Sc₃TaN₄ in P2/c, #13, (121) facet by r2SCAN -> surface energy γ 1.48 J m-2
CsK(ClO₄)₂ in P2₁/m, #11 by r2SCANh (remark: without LO-TO splitting) -> maximum zone-center phonon frequency (no LO-TO splitting) 1216 cm⁻¹
Co₃Ge₂Si in P1, #1 by r2SCAN -> incompressibility 196 GPa
Ag₆IrF₁₂ in R-3, #148 by r2SCAN -> theoretical density 6.26 g/cm³, energy relative to the most stable decomposition products -6 meV per atom, cohesive energy of the solid 3.22 eV atom⁻¹, total DOS at the Fermi energy 0.39 per eV per atom
CuIn₂AsS₂ in I-4m2, #119 by Boltzmann equation in r2SCAN -> proportion of the phonon thermal conductivity due to interband tunnelling at room temperature in r2SCAN 1.47 %, mean relative phonon linewidth at room temperature (r2SCAN) 2.4 %
2H-silver gallate in P6₃/mmc, #194 by strained cells' levels (r2SCAN, without spin-orbit coupling) -> DP constant for holes 3.8 eV
CdV2O6 in C2/m by HSE06 -> volume 14.4 A^3/atom [experiment: volume = 12.01 Å³/atom (diffraction)]
NaNiIO₆ in P312, #149 by r2SCAN+U+rVV10 -> G-modulus 44 GPa, elastic modulus (E) 111 GPa
GdInO3 in P63cm by an independent-particle absorption spectrum (r2SCAN, shifted to HSE06's gap) -> theoretical absorption onset offset E_onset − E_g 0.37 eV, Δn(589 nm) 0.010, optical constant n at 589 nm 2.02
LiSrTa₂O₆F in Imma, #74 by HSE06 -> theoretical E_g^dir 5.62 eV
AlSiP in R3m by HSE06 with spin-orbit coupling where it matters, averaged at 300 K, over all directions -> direction-averaged hole mass from HSE06 0.62 m_e
Ti3Ni4Al2 in P-3m1 by r2SCAN -> incompressibility 165 GPa
Mg2InN in P63/mmc by G0W0 from r2SCAN -> G0W0 electron lifetime at 2 eV 6.2 fs, inelastic mean free path (IMFP) of 2 eV electrons from G₀W₀ 8.4 nm, inelastic mean free path (IMFP) of 5 eV electrons from G₀W₀ 1.77 nm, τ_h at 2 eV (G₀W₀) 6.1 fs, G0W0 hole inelastic mean free path at 2 eV 2.7 nm
NaAgPdSe₂ in Cmc2₁, #36 by r2SCAN+rVV10 -> volume 20.4 A^3/atom
YPd₄As₂ in P4₂/mnm, #136, (111) facet by r2SCAN -> surface energy γ 1.16 J m-2
scandium digermanate in Fd-3m, #227 by r2SCAN+rVV10 -> incompressibility 239 GPa
Ga₂SiTe in I-42d, #122 by r2SCAN+rVV10 -> BTE-calculated LTC along the a axis at room temperature using r2SCAN 12.77 W m-1 K-1, lattice thermal conductivity along the b axis at room temperature (BTE, r2SCAN) 12.77 W m-1 K-1, κ_ph ∥ c (300 K, BTE, r2SCAN) 11.12 W m-1 K-1, phonon mean-free-path at a normalised accumulated thermal conductivity of 0.5 at room temperature (Peierls–Boltzmann equation, r²SCAN) 165.9 nm, average lattice thermal conductivity κ_L at room temperature without isotope scattering (Boltzmann transport equation, r2SCAN) 12.62 W m-1 K-1, four-phonon (4ph) share of scattering among the phonons responsible for heat transport at room temperature from the Peierls–Boltzmann equation in r2SCAN 10.2 %
CaCuAl₄ in Cmcm, #63, (010) facet by r2SCAN+rVV10 -> surface energy γ 1.21 J m-2
Zr₅TaN₆ in C2/m, #12 by r2SCAN -> G-modulus 155 GPa, elastic modulus (E) 392 GPa
TbAu₂TlAs₂ in P6₃/mmc, #194 by r2SCAN -> ΔH_f -0.60 eV atom⁻¹
petedunnite (CaZnSi₂O₆) in C2/c, #15 by r2SCAN, of the electrons alone, at long wavelengths -> double refraction 0.039, optical refractive index 1.748 [experiment: refractive index = 1.72 (powder, at 589 nm, middle principal value, optical microscopy)]
In2SeS2 in I41md by r2SCAN+rVV10, for one domain at 0 K -> absolute c-axis piezoelectric strain coefficient d_33 6.9 pC/N
ScHf₃N₄ in Pm-3m, #221 by r2SCAN -> √⟨v_F²⟩ 10.65 10⁵ m/s, ħω_p,a 8.01 eV, ħω_p,b 8.01 eV, c-axis plasma frequency 8.01 eV
Pd₅AgAs in P4/mmm, #123 by r2SCAN -> theoretical bandgap energy 0.00 eV